Simulation summary

Calculations on a slab model of the (10-10) surface of O$_6$Ti$_2$W (around 13 Å in thickness, indices relative to the ordered structure's axes, outermost Ti exchanged for V) with HSE06 hybrid DFT yield a computed E$_g$ of 0.00 eV.
With rev-vdW-DF2, we obtain for La4GaSb (C2/c) a D(E) averaged from about 0.4 eV below to about 0.4 eV above E$_F$ of 1.154 states/eV per atom.
Calculations on Ag at the Zr position (Ag$_\text{Zr}$) (8-fold site) in GeO$_8$Zr$_3$ (I-42m) (on 1 of 6 sublattice sites) with r2SCAN meta-GGA yield a cell parameter a of 5.043 Å, a lattice parameter c of 10.53 Å, an average bond length at the dopant site (8 nearest neighbors) of 2.297 Å and a ΔV/V (per-atom volumes) of 1.478 %.
With B1WC, we obtain for a neutral S-on-Se antisite (S$_\text{Se}$) (site 2 of 5) in Pt$_3$S$_3$Se$_5$Ti (Cm) (periodic cell with 24 atoms) a computed largest energy gap near the Fermi level of 0.772 eV and a computed gap between the highest occupied and lowest unoccupied levels of 0.772 eV.
Calculations on NaBaNb2O6 (P4/mmm) with MACE-MPA-0 (machine-learned potential) yield a bulk modulus of 162 GPa.
Calculations on Ti$_3$W$_4$ (Fmm2) with GGA-PBEsol (remark: without LO-TO splitting) yield a maximum zone-center phonon frequency (no LO-TO splitting) of 245 cm⁻¹.
Calculations on Cs2KRbTe4Se2 (Cm) with SCAN (remark: doubtful: it includes the strain energy of another functional's geometry) yield a mixing energy relative to Cs$_2$KRbTe$_6$ and Cs$_2$KRbSe$_6$ in the Cm structure of 50.04 meV atom⁻¹.
With r2SCAN meta-GGA, we obtain for RhYZn (P-62m) a cell parameter a of 7.100 Å, a lattice parameter c of 3.865 Å, a crystallographic density D$_x$ of 7.594 g/cm3, a mean distance to the closest neighbouring atom of 2.728 Å and a smallest interatomic separation of 2.606 Å.
With r2SCAN meta-GGA, we obtain for Al$_6$Ga$_4$HfTi (I-42m) a mean atomic volume of 17.2 Å³ per atom.
With HSE06 hybrid DFT, we obtain for GeO$_4$Ti (Pmc2$_1$) a computed largest energy gap near the Fermi level of 4.498 eV and a computed gap between the highest occupied and lowest unoccupied levels of 4.498 eV.
With r2SCAN meta-GGA, we obtain for Nb at the Ta position (Nb$_\text{Ta}$) in Co$_5$MoPtTa (Amm2) (on 1 of 4 sublattice sites) a D(E) averaged from about 0.4 eV below to about 0.4 eV above E$_F$ of 0.650 states/eV per atom, a DOS spin polarization near E$_F$ of -13.45 %, a cell spin magnetic moment of 16.2 Bohr magnetons and a maximum local spin moment of 1.181 Bohr magnetons.
With DFT-LDA, we obtain for a neutral Mg-on-Sn antisite (site 1 of 2) in MgSn2ZnO4 (Pm) (32-atom cell, from the pure elements) (remark: doubtful: it includes the strain energy of another functional's geometry) a formation energy of -2.20 eV.
With GGA-PBEsol, we obtain for In substituting for Sn in SnGe6Se3Te4 (Cm) (1 in 4) a cell parameter a of 7.254 Å, a b-axis length of 4.084 Å, a lattice parameter c of 23.65 Å, an average bond length at the dopant site (6 nearest neighbors) of 3.030 Å and a ΔV/V (per-atom volumes) of -0.460 %.
Calculations on LaRhNiP2 (P4/nmm) with r2SCAN meta-GGA yield a mean atomic volume of 16.0 Å³ per atom.
Calculations on Cr$_2$FeKO$_8$ (C2/m) with r2SCAN meta-GGA (remark: not the ground state) yield a cell parameter a of 8.631 Å, a b-axis length of 5.486 Å and a lattice parameter c of 7.670 Å.
Calculations on Rh$_5$V$_3$ (Amm2) with r2SCAN-L yield a D(E) averaged from about 0.4 eV below to about 0.4 eV above E$_F$ of 1.034 states/eV per atom.
Calculations on a neutral Mg vacancy (V$_\text{Mg}$) in CdMgTe$_2$ (Pmn2$_1$) (periodic cell with 32 atoms) with r2SCAN meta-GGA yield a mean outward relaxation of the nearest neighbours around the defect of -0.146 Å and a largest displacement magnitude among host-lattice atoms of 0.204 Å.
With r2SCAN meta-GGA, we obtain for B$_2$BaIr$_2$ (I4/mmm) a mean atomic volume of 17.8 Å³ per atom.
Calculations on GaSe$_2$Tl (I4/mcm) with r2SCAN meta-GGA yield a cell parameter a of 8.131 Å, a lattice parameter c of 6.456 Å, a crystallographic density D$_x$ of 6.724 g/cm3, a mean distance to the closest neighbouring atom of 2.637 Å and a smallest interatomic separation of 2.440 Å. In the lab, it shows a = 8.053, c = 6.417 Å (diffraction) and a density of 6.72 g/cm³ (TlSe type, high-pressure form II, directly measured density).
With HSE06 hybrid DFT, we obtain for Sc at the Sn position (Sc$_\text{Sn}$) in kesterite Cu$_2$Se$_4$SnZn (I-4) (on 1 of 5 sublattice sites) a computed largest energy gap near the Fermi level of 0.961 eV and a computed gap between the highest occupied and lowest unoccupied levels of 0.000 eV. When undoped Cu2Se4SnZn (I-4) is measured, the band gap is 1.0 eV (direct).
With r2SCAN meta-GGA, we obtain for NiTi$_3$ (P4/mmm) a cell parameter a of 2.983 Å, a lattice parameter c of 6.794 Å, a crystallographic density D$_x$ of 5.558 g/cm3, a mean distance to the closest neighbouring atom of 2.655 Å and an average distance from Ni to its 12 nearest neighbors of 2.726 Å.
With r2SCAN meta-GGA, we obtain for Sb$_2$Ti$_5$Zn (I4/mcm) a computed E$_g$ of 0.00 eV.
Calculations on AsBiSr (001) (Cmcm) (4.3 Å thick film) with r2SCAN meta-GGA yield a surface formation energy of 0.45 J m-2.
Calculations on Al$_2$AsIn$_3$Sb$_4$ (I-4m2) with r2SCAN+D3(BJ)-ATM yield a ΔH$_f$ of -0.24 eV/atom.